DFT results

RuMn5 (#38); DFT-r2SCAN; density of electronic states g(E) within roughly 0.2 eV on either side of the Fermi level 1.196 states/eV per atom
L10 FeNi, +2.25% shear, axes [001] and [110]; DFT-r2SCAN; density of electronic states g(E) within roughly 0.2 eV on either side of the Fermi level 0.605 states/eV per atom; Fermi velocity averaged over the Fermi surface 5.200 10⁵ m/s; spin polarization near the Fermi level -55.67 %; highest spin moment of any atom 2.954 μ_B; E_strained − E_unstrained 1.959 meV/atom; τ 2.567 GPa [measured: unstrained FeNi (alloy, Fm-3m): ordered moment = 2.6 μB (for Fe, neutron diffuse scattering)]